Computed values

WSe₂, nanosheet by PBE → IP 5.03 eV
stishovite (SiO₂), (110) slab, film thickness 12.0 Å by HSE06@PBE → IP 9.37 eV [measured: SiO2 (amorphous): ionisation energy = 9.4 eV]
cubic CdF₂(110) surface, film thickness 9.5 Å by PBE0@PBE → IP 9.40 eV [measured: CdF2 (Fm-3m): ionisation energy = 11.7 eV (photoemission threshold, Ar-sputtered and annealed surface, UPS)]
monoclinic VHfO₄(100) surface [P2₁, #4], film thickness 4.8 Å by PBEsol → IP 5.12 eV
B1 ZnO(110) surface, film thickness 6.1 Å by BLYP+D3 → IP 4.83 eV [measured: ZnO (P63mc): ionisation energy = 7.82 eV (photoemission threshold)]
BiYO3 [P3m1], (11-20) surface, 5.6 Å film by HSE06@PBE → IP 5.11 eV
Sn2GeSeTe2 [P3m1], (11-20) surface, 4.3 Å film by PBEsol → IP 4.78 eV
CaO(001) surface, film thickness 11.9 Å by PBE+D3(BJ) → IP 3.63 eV
orthorhombic ZnMgF₄(100) surface [Cmmm, #65], film thickness 10.1 Å by HSE06@PBE → IP 10.67 eV
tetragonal ZnMg₃O₄(110) surface [P4/mmm, #123], film thickness 8.5 Å by PBE → IP 4.88 eV
γ-AlH₃(010) surface, film thickness 11.0 Å by SCAN → IP 6.58 eV
orthorhombic CsCNO(100) surface [Pnma, #62], film thickness 11.7 Å by vdW-DF-cx → IP 5.87 eV
InSb, thin film exposing the (110) face, approximately 9 Å thick by PBEsol+D3 → IP 4.57 eV
Sn2SSe [Amm2], sheet, 3 layers by LDA (remark: doubtful) → IP 4.58 eV
α-GeS, nanosheet, 3-layer slab by r2SCAN → IP 5.14 eV [measured: GeS (orthorhombic layered, Pnma): ionisation energy = 5.74 eV (XPS)]
trigonal AlGaP₂(112̄0) surface [P3m1, #156], film thickness 9.6 Å by PBEsol → IP 5.63 eV
alpha-cristobalite-like CO2 [P41212], (001) surface, 12.7 Å film by r2SCAN → IP 9.45 eV
orthorhombic LuLaO₃(001) surface [Pnma, #62], film thickness 11.6 Å by PBE → IP 5.00 eV
rhombohedral Sn₄GeSeTe₄(112̄0) surface [R3m, #160], film thickness 4.3 Å by PBEsol → IP 4.52 eV
trigonal CuScS₂(112̄0) surface [P3m1, #156], film thickness 3.7 Å by PBE → IP 5.30 eV
GeCr2SiSe6, sheet by LDA (remark: doubtful) → IP 5.82 eV
hexagonal CdS(101̄0) surface [P6₃/mmc, #194], film thickness 6.6 Å by PBEsol → IP 5.65 eV [measured: CdS (phase not stated): ionisation energy = 7.26 eV (photothreshold)]
tetragonal InAlTl₂Se₄(100) surface [I4̄2m, #121], film thickness 8.0 Å by r2SCAN → IP 6.14 eV
orthorhombic VHfSi₄(010) surface [Amm2, #38], film thickness 7.1 Å by PBE → IP 4.58 eV
Hf2N2O [C2/m], (100) surface, 17.8 Å film by optB88-vdW → IP 4.86 eV
rock-salt PbTe(001) surface, film thickness 16.4 Å by HSE06@PBE → IP 4.85 eV [measured: PbTe (Fm-3m): ionisation energy = 5 eV (photoemission threshold)]
monoclinic Bi₂Sb₄Se₃Te₆ [C2/m, #12], nanosheet, 2-layer slab by r2SCAN → IP 4.97 eV
trigonal LiSbTe₂(112̄0) surface [P3̄m1, #164], film thickness 6.4 Å by PBEsol → IP 4.69 eV
zinc-blende GaAs [F-43m], (110) surface, 6.0 Å film by PBE → IP 4.97 eV [measured: ionisation energy = 5.5 eV (zinc blende, single crystal, (110) face, cleaved in UHV)]
TiSn2S6 [C2/m], sheet, 2 layers by PBE+D3(BJ) → IP 6.39 eV
monoclinic TaAlO₄(001) surface [C2/m, #12], film thickness 12.4 Å by PBE0@PBE → IP 8.52 eV
trigonal CoCl₂ [P3̄m1, #164], nanosheet, 3-layer slab by rev-vdW-DF2 → IP 6.38 eV